{"compound": "HoPO4 (holmium phosphate)", "space_group": "I41/amd, #141", "method": "r²SCAN+D3", "atomic volume [Å³/atom]": 11.7, "measured": "volume = 11.86 Å³/atom (diffraction)"}
{"compound": "Ba2In2Se5", "space_group": "Pbca, #61", "method": "B3LYP", "atomic volume [Å³/atom]": 33.8, "measured": "volume = 30.57 Å³/atom (diffraction)"}